DFT results

DFT (PBEsol) run on MgLa₂GaN (P4/mmm) finished: density of states N(E) averaged over approximately EF ± 0.2 eV = 0.423 states/eV per atom, Voigt–Reuss–Hill shear modulus = 46.58 GPa, Young's modulus E in the Hill approximation = 115.8 GPa, elastic stiffness constant C11 = 161.6 GPa, elastic stiffness constant C12 = 25.36 GPa, elastic stiffness constant C13 = 50.03 GPa
PET-MAD-S 1.6 (machine-learned potential) run on NaMg2AlTe4 (I-42m) (remark: without LO-TO splitting) finished: maximum zone-center phonon frequency (no LO-TO splitting) = 307 cm-1
PET-OMAD-S (machine-learned potential) run on ZrNi₅ (Cmmm), -0.8% uniaxial deformation along [010] finished: volume per atom = 11.8 Å³ per atom
ωB97X run on Ga₂AlB₃N₂P₄ (Cm) finished: theoretical lowest direct band-gap energy E_dir = 5.918 eV
hybrid DFT (HSE06) run on AgHg2AlSe2S2 (Cm) finished: volume per atom = 25.7 Å³ per atom
DFT (PBEsol) run on ZrRuSi₂ (R3̄m) finished: elastic stiffness constant C13 = 99.82 GPa, elastic stiffness constant C33 = 243.0 GPa, elastic stiffness constant C44 = 82.32 GPa, direction-averaged ωp = 4.263 eV, free-carrier plasma energy in the ab plane = 4.484 eV, Drude plasma energy ħω_p along the c axis = 3.783 eV
vdW-DF3-opt1 run on Ge4S7Te (Pm) finished: theoretical band gap = 0.00 eV
DFT (r2SCAN) run on zinc-blende BeS (F4̄3m), (110) in-plane biaxial strain of +2% finished: strain energy = 7.915 meV atom⁻¹, mean in-plane normal stress in the tension-positive convention = 4.272 GPa
DFT (r2SCAN) run on Al6As5Sb (P3m1) finished: lattice parameter along the a axis = 4.072 Å, lattice parameter c = 19.98 Å, density = 3.809 g cm⁻³, avg. NN distance rNN = 2.471 Å, minimum distance from Al to its nearest neighbors = 2.455 Å, longest Al–X distance (X = first-shell neighbor) = 2.658 Å
rVV10 run on Zr₂PbGeS₆Se₂ (Cm) finished: ΔEf = -0.92 eV atom⁻¹
DFT (PBEsol) run on moncheite (PtTe₂) finished: volume per atom = 24.2 Å³ per atom; vs measured: volume 24.43 Å³/atom (diffraction)
PET-OMat-S (machine-learned potential) run on SrGa₂B₂N (I4/mmm), pressurized to 5 GPa finished: lowest zone-center optical phonon frequency (negative if imaginary) = 114.6 cm-1
DFT (PBEsol) run on Na₃Mg₂BiO₆ (C2/m) (remark: doubtful) finished: mh* (harmonic average over directions) = 3.180 m₀
DFT (r2SCAN) run on Zr₂ZnIn (Cmmm) finished: ΔEf = -0.33 eV atom⁻¹
BLYP run on Ga₃AlN₃As (P3m1) finished: density of states N(E) averaged over approximately EF ± 0.2 eV = 0.109 states/eV per atom
WC run on Hf₄GaP (I422) finished: volume per atom = 18.3 Å³ per atom
DFT (r2SCAN) run on Cd₂SiS₄ (I4̄2m), +1% uniaxial deformation along [100] finished: strain energy = 0.230 meV atom⁻¹, axial stress under uniaxial loading (tensile positive) = 0.301 GPa
DFT (r2SCAN) run on Cu₂ZnSnS₂Te₂ (Fmm2), pressurized to 4 GPa (remark: without LO-TO splitting) finished: maximum zone-center phonon frequency (no LO-TO splitting) = 315 cm-1
DFT (r2SCAN) run on Ge₅SSeTe₃ (Cm), (001) in-plane biaxial strain of +2% (remark: without LO-TO splitting) finished: maximum zone-center phonon frequency (no LO-TO splitting) = 265 cm-1
DFT-LDA run on HfTi₂C₂N (P3m1) finished: ΔEf = -1.38 eV atom⁻¹
optB86b-vdW run on FeCu2Ga4 (I4/mmm), on the lattice of FeCu2Al4 finished: magnetization M = 0.08 μB/atom
rVV10 run on Ge₂MoSiO₆ (R3) finished: ΔEf = -1.81 eV atom⁻¹
DFT (PBEsol) run on In2Ga3N5 (I-4m2) finished: electron effective mass m* = 0.07 m₀
r2SCAN+D3(BJ) run on ZrTiTe₄ (P2/m), (100) in-plane biaxial strain of -1.2% finished: theoretical band gap = 0.00 eV
HISS+SOC run on Ga₂Sb₂S₃Te₃ (R3̄m) finished: theoretical band gap = 0.00 eV
hybrid DFT (HSE06) run on Mg8SeTe7 (P3m1) finished: theoretical band gap = 2.93 eV
WC run on Mo4S7Te (R3m) finished: density of states N(E) averaged over approximately EF ± 0.4 eV = 0.584 states/eV per atom
LDA+U run on Li₈SF₆ (R3̄) finished: theoretical lowest direct band-gap energy E_dir = 4.762 eV
DFT-LDA run on Ba₂MgO₂I₂ (I4/mmm) finished: theoretical lowest direct band-gap energy E_dir = 3.310 eV
DFT (PBEsol) run on MnVFe₁₀ (C2/m) (remark: doubtful) finished: incompressibility = 215 GPa
rev-vdW-DF2 run on HfSSe (P3m1), -4.5% biaxial strain in the (0001) plane finished: volume per atom = 21.8 Å³ per atom
HSE06@PBE run on K2PtS2 (Immm) finished: theoretical lowest direct band-gap energy E_dir = 3.078 eV